Measurements on Sr2TiO4 (I4/mmm) find a volume of 13.58 Å³/atom (diffraction). According to PBE, Ruddlesden-Popper Sr<sub>2</sub>TiO<sub>4</sub> has an atomic volume of 14.0 Å3/atom.
According to PBEsol, melilite-type Ba<sub>2</sub>CoSi<sub>2</sub>O<sub>7</sub> ([110], [001] shear strain component = +1.5%) has a net magnetization of 0.25 μB per atom.
According to WC, Li<sub>2</sub>AgHF<sub>2</sub> (P-3m1) (ε<sub>biax</sub> = -1.5% in the (0001) plane) (remark: doubtful) has a N(E) within ~0.2 eV of E<sub>F</sub> of 0.087 states/eV per atom.
According to r2SCAN, Mn<sub>3</sub>Al (I4/mmm) (+2% (001) biaxial strain, out-of-plane dimension fixed) has a N(E) within ~0.2 eV of E<sub>F</sub> of 0.602 states/eV per atom, a mean carrier speed at the Fermi energy of 2.784 10⁵ m/s, a spin polarization around the Fermi energy of -54.54 % and a largest atomic spin magnetic moment of 3.782 μB.
At the r2SCAN level, Zr<sub>2</sub>NbAl<sub>9</sub> (C2/m) shows a ΔE<sub>f</sub> of -0.49 eV atom⁻¹.
According to WC, Fe<sub>2</sub>GaO<sub>4</sub> (Imma) (ε<sub>biax</sub> = -0.5% in the (100) plane) (remark: doubtful) has a N(E) within ~0.4 eV of E<sub>F</sub> of 0.523 states/eV per atom and a spin polarization around the Fermi energy of 7.26 %.
According to WC, LiCa<sub>2</sub>BiTi<sub>4</sub>O<sub>12</sub> (I4/mmm) (under an applied pressure of 4 GPa) has a computed band gap of 2.02 eV.
At the PBE+D3(BJ) level, Zn2SSe (P3m1) (remark: without LO-TO splitting) shows a highest phonon wavenumber at q = 0 (without LO–TO splitting) of 354 1/cm.
At the PET-OMat-S (machine-learned potential) level, Ti<sub>5</sub>CoAl<sub>10</sub> (P4mm) shows a Hill-averaged shear modulus G<sub>H</sub> of 71.84 GPa, a Young's modulus (Voigt–Reuss–Hill average) of 177.2 GPa, a stiffness matrix element C11 of 180.7 GPa, a stiffness matrix element C12 of 76.52 GPa, a stiffness matrix element C13 of 72.78 GPa and a stiffness matrix element C33 of 189.9 GPa.
At the PBEsol level, MoRu<sub>2</sub>Ni (P-6m2) shows a N(E) within ~0.2 eV of E<sub>F</sub> of 1.335 states/eV per atom and a mean carrier speed at the Fermi energy of 2.989 10⁵ m/s.
As measured, Gd2O3 (Ia-3) has a density of 7.61 g/cm³. At the PBE level, hexagonal Gd2O3 (P-3m1) shows a cell parameter a of 3.743 Å, a c of 5.960 Å, a mass per unit volume of 8.322 g cm⁻³ and an average nearest-neighbor distance of 2.325 Å.
Experimentally, unstrained Cs2HgO2 (I4/mmm) has a volume of 27.46 Å³/atom (diffraction). According to PBE, Cs<sub>2</sub>HgO<sub>2</sub> (I4/mmm) (ε<sub>biax</sub> = +2% in the (001) plane) has an atomic volume of 31.0 Å3/atom.
According to PBE+D3(BJ), WSSe (P-3m1) has an E − E(P-6m2 ordering) of -2.065 meV/atom.
At the HSE06 level, a 2D sheet of WMoS<sub>4</sub> (+3% in-plane uniaxial strain perpendicular to the shortest lattice vector, other dimensions fixed) shows a VBM depth below vacuum of 6.24 eV.
When BiTeCl (P63mc) is measured, the band gap is 0.77 eV (an absorption edge that doping may raise slightly, at 5 K, by infrared transmission, on thin flakes). At the GW (G0W0@PBE) level, BiTeCl (P63mc) (+3% biaxial strain in the (0001) plane) shows a computed band gap of 1.43 eV.
According to PET-MAD-S 1.6 (machine-learned potential), GaAlTe<sub>3</sub> (C2/m) has an atomic volume of 29.1 Å3/atom.
According to LDA, a sheet of BiSbSeTe2 has a ΔE<sub>f</sub> of -0.17 eV atom⁻¹.
When MgSiN2 (wurtzite-type superstructure, orthorhombic, Pna21) is measured, the band gap is 5.6 eV (powder, X-ray absorption and emission spectroscopy). According to HSE06, MgSiN<sub>2</sub> (P-6m2) has a computed band gap of 1.69 eV.
At the r2SCAN level, CsVW2O9 (Cccm) shows a net magnetization of 0.00 μB per atom.
According to PBE, Al<sub>2</sub>AsSb (P-4m2) has a bulk modulus of 57 GPa.
At the WC level, ZnPbSe<sub>2</sub> (P4mm) shows a N(E) within ~0.2 eV of E<sub>F</sub> of 0.244 states/eV per atom and a mean carrier speed at the Fermi energy of 5.774 10⁵ m/s.
At the LDA level, a 2D sheet of Sb<sub>2</sub>Se<sub>3</sub> shows a computed minimum direct band gap of 0.747 eV.
According to LDA, MnHfO3 (R3c) (remark: not the ground state) has a largest atomic spin magnetic moment of 3.952 μB.
At the PBEsol level, Y<sub>2</sub>ScAlN<sub>4</sub> (R-3m) shows a ΔE<sub>f</sub> of -1.68 eV atom⁻¹.